{"formula": "C2N2Se", "sg": "Cmce", "case": "at 2 GPa", "xc": "LDA", "cell volume per atom [Å^3/atom]": 16, "experiment": "C2N2Se (Pbca) at ambient pressure: volume = 20.38 Å³/atom (diffraction)"}
{"formula": "CoPdPt6Ge4", "sg": "Pm, monoclinic", "xc": "GGA-PBEsol", "avg. NN distance at the Co site (11 neighbors) [Å]": 2.775}
{"formula": "BeCd2Te3", "sg": "Cmc21, orthorhombic", "xc": "PET-OMAD-S+D3(BJ) (machine-learned potential)", "cell volume per atom [Å^3/atom]": 28}
{"formula": "MgIn", "sg": "C2/m, monoclinic", "xc": "HSE", "density of states within about 0.2 eV of the Fermi energy [states/eV per atom]": 0.343}
{"formula": "Mn6N", "sg": "P-31m", "xc": "SevenNet-l3i5 (machine-learned potential)", "remark": "without LO-TO splitting", "highest-frequency Γ mode without LO–TO splitting [cm^-1]": 754}
{"formula": "ordered Cu3VS2Te0.5Se1.5", "sg": "Cm, monoclinic", "case": "under biaxial strain of -0.5% in the (001) plane", "xc": "r²SCAN", "longest Se–X distance (X = first-shell neighbor) [Å]": 2.431, "lattice strain Δd/d_0 of the (001) planes [%]": 0.386}
{"formula": "thortveitite-type Mg2As2O7", "sg": "C2/m", "case": "+2% uniaxial strain along [010], other dimensions held", "xc": "r²SCAN", "energy at which optical absorption first reaches 10 per micrometre [eV]": 5.368, "reflectance (589 nm) [%]": 7.746, "n at 589 nm": 1.771, "imaginary part of the refractive index at 589 nm": 0.000, "n at 193 nm": 1.996, "imaginary part of the refractive index at 193 nm": 0.417}
{"formula": "ordered Cs0.25Rb0.75Na0.5Li0.5Te", "sg": "Fmm2, orthorhombic", "xc": "GGA-PBEsol", "cell volume per atom [Å^3/atom]": 35}
{"formula": "Fe3Pt12Al", "sg": "P4/mmm", "case": "+2.25% biaxial strain in the (001) plane", "xc": "HSE", "calculated electronic band gap [eV]": 0.0}
{"formula": "AsGaO3", "sg": "P4mm", "xc": "HSE06+D3", "cell volume per atom [Å^3/atom]": 12}
{"formula": "Ti4Mn3Pd", "sg": "P4/mmm, tetragonal", "case": "uniaxial ε_[110] = +1.6%, ε_⊥ = 0", "xc": "r²SCAN", "remark": "doubtful", "magnetic moment per atom [μ_B/atom]": 0.2}
{"formula": "Sc4AsS4", "sg": "C2/m, monoclinic", "case": "ε_[100] = +1.5%, uniaxial", "xc": "HSE", "calculated electronic band gap [eV]": 0.0}
{"formula": "CoNiAgCu", "sg": "Pmm2", "case": "-1% uniaxial strain along [001]", "xc": "LDA", "orbital moment of the most magnetic element [μ_B]": 0.114, "energy difference ΔE with respect to the unstrained lattice [meV per atom]": 0.772, "σ (uniaxial, tension positive) [GPa]": -1.903}
{"formula": "Ba3La6CoCu2", "sg": "P-31c", "xc": "HSEsol", "calculated electronic band gap [eV]": 0.0}
{"formula": "NiCl3 (nickel trichloride)", "sg": "R-3, rhombohedral", "xc": "r²SCAN+rVV10", "magnetic moment per atom [μ_B/atom]": 0.2}
{"formula": "TaMoSi", "sg": "Pnma", "xc": "WC", "remark": "doubtful: it includes the strain energy of another functional's geometry", "E_form [eV atom⁻¹]": -0.5}